Calculated properties

Co1 O1 Pt1 Se1 (R3m), (11-20) facet, d_slab = 4.7 Å
functional: PBE
density of states within about 0.2 eV of the Fermi level: 0.973 states/eV per atom

Pt3TeSe5 (P3m1), Cl substituting for Se (site 4 of 5), 5% Cl
functional: r2SCAN
density of states within about 0.4 eV of the Fermi level: 0.289 states/eV per atom

Hf1 O4 Zr1 (Pc), (010) facet, d_slab = 5.0 Å
functional: PBEsol
surface energy: 1.7 J/m2

zinc-blende CoN, (110) facet, d_slab = 9.0 Å
functional: PBE
work function: 5.0 eV

C6 Si5 Sn1 (Cm), substitutional P impurity at the C site (P_C) (site 4 of 6), 1/12 substitution
functional: PBE
lattice constant a: 16.74 Å
lattice constant b: 3.243 Å
lattice constant c: 5.302 Å
mean distance from the doped site to its 4 nearest neighbours: 2.251 Å
change in volume per atom: 5.063 %

Ni3TeO6 (R3), Al substituting for Ni (site 3 of 3), 1 in 12
functional: r2SCAN+rVV10
remark: doubtful: the moment doesn't fit the electron count, so bands are partly filled on this k-mesh
computed widest gap near the Fermi level: 0.681 eV
computed gap between filled and empty levels: 0.000 eV
expt.: Ni3TeO6 (R3): optical gap = 2.6 eV (roughly, the onset of strong interband transitions, at 4.2 and 300 K, from optical transmittance, on a single crystal)

BiSb3Se2Te4 (P1)
functional: PBE+D3(BJ)
lattice constant a: 4.215 Å
lattice constant b: 7.309 Å
lattice constant c: 10.10 Å

3C-SiC, (110) facet, film thickness: 12.3 Å, termination: H
functional: PBE0@PBE
electron affinity: 2.7 eV

L12 Cu3Au (Pm-3m)
functional: PBE
energy of formation: 0.0 eV/atom
expt.: formation enthalpy = -26.8 kJ/mol (L12)

N2 S2 Si1 V2 (P-6m2), substitutional O impurity at the N site (O_N) (3-fold site), -2.4% biaxial strain in the (0001) plane (indexed on the ordered cell), 1 in 8
functional: PBE
lattice constant a: 2.948 Å
lattice constant c: 10.30 Å
mean distance from the doped site to its 3 nearest neighbours: 1.740 Å
change in volume per atom: -1.467 %

pseudobrookite MgTi2O5, (001) facet, d_slab = 10.1 Å
functional: PBE
ionization energy: 6.1 eV

Ge2 Hf1 Si2 Ti1 (F222), (110) facet, d_slab = 4.3 Å
functional: PBE
remark: doubtful: it includes the strain energy of another functional's geometry
surface energy: 1.7 J/m2

Ga1 Ge2 Sb1 Te5 (P3m1), neutral Sb-on-Te antisite (Sb_Te) (next to 3 Ga), pure-element reservoirs, 36-atom supercell
functional: LDA
remark: doubtful: it includes the strain energy of another functional's geometry
defect formation energy: 0.3 eV

fct FePt, (101) facet, d_slab = 10.9 Å
functional: MEAM (force field)
surface energy: 2.3 J/m2

rutile VO2, (100) facet, d_slab = 9.1 Å
functional: PBEsol
remark: doubtful
surface energy: 0.7 J/m2

Mo1 Nb1 Se4 (Pmma)
functional: rVV10
remark: doubtful
density of states within about 0.4 eV of the Fermi level: 0.520 states/eV per atom

wurtzite MgTe (P63mc), (11-20) facet, d_slab = 11.4 Å
functional: r2SCAN+rVV10
remark: doubtful: it includes the strain energy of another functional's geometry
surface energy: 0.4 J/m2

alpha-GeSe, atomically thin sheet, number of layers: 3
functional: LDA
ionization energy: 4.4 eV
expt.: GeSe (orthorhombic (GeS-type, Pnma)): ionisation energy = 5.47 eV (photoemission)

hexagonal Laves phase ZrOs2, (10-10) facet, d_slab = 4.5 Å
functional: r2SCAN
mean distance to the nearest neighbour: 2.629 Å
distance between the film's outermost nuclei: 3.103 Å
shortest distance between two atoms: 2.410 Å

Ge2 N8 Si3 Sn1 (Pm), substitutional In impurity at the Si site (In_Si) (site 3 of 3), x_In = 11.1%
functional: PBE
remark: doubtful: the moment doesn't fit the electron count, so bands are partly filled on this k-mesh
net spin moment of the cell: 0.591 μB
largest spin moment on one atom: 0.207 μB

Al1 Ga1 In10 Te12, atomically thin sheet
functional: r2SCAN
remark: doubtful
electron affinity: 3.8 eV

ZnS (P42/mnm), (001) surface, 15.2 Å film
functional: r2SCAN
electron affinity: 3.4 eV
expt.: ZnS (zincblende, F-43m): electron affinity = 3.9 eV

MnP-type NiSi, (100) facet, d_slab = 12.8 Å
functional: PBE
density of states within about 0.2 eV of the Fermi level: 0.465 states/eV per atom

Au (Im-3m), (111) facet, d_slab = 8.4 Å
functional: PBEsol
density of states within about 0.2 eV of the Fermi level: 0.372 states/eV per atom

In1 N4 Sc2 Y1 (I-4m2)
functional: PET-MAD-S 1.6 (machine-learned potential)
bulk modulus: 184 GPa

RhNiAs (P4/nmm), (100) surface, 8.9 Å film
functional: PBEsol
surface energy: 1.8 J/m2

SnSi3C4 (P3m1), neutral C vacancy (site 2 of 4), 32-atom cell, from the pure elements
functional: LDA
remark: doubtful: it includes the strain energy of another functional's geometry
defect formation energy: 0.3 eV

monoclinic ZrO2 (P21/c)
functional: rigid-ion Morse (force field)
volume: 12 Å³/atom
expt.: volume = 11.88 Å³/atom (diffraction)

Al1 Ga1 Sb2 (P-4m2), (100) facet, d_slab = 10.9 Å
functional: PBE+D3
remark: doubtful: it includes the strain energy of another functional's geometry
surface energy: 0.7 J/m2

LaIr3Ge2 (P6/mmm), neutral Ge vacancy, 36-atom cell
functional: PBEsol
density of states within about 0.4 eV of the Fermi level: 0.418 states/eV per atom

YAl3Ga2N6 (Pmm2)
functional: PBE
mean electron mass: 0.39 m_e

Ca, (110)-cut slab, ≈14-Å-thick layer
functional: PBEsol
density of states within about 0.2 eV of the Fermi level: 1.389 states/eV per atom